r2SCAN+D4 run on Nb₃Te₂Br₄ (space group P1̄, triclinic) finished: heat of formation = -0.78 eV per atom
r2SCAN+rVV10 run on CaC2-type BaO₂ finished: heat of formation = -2.17 eV per atom [experimental value: formation enthalpy = -634.2 kJ/mol, or -2.191 eV/atom (298 K, Kubaschewski thermochemical tables)]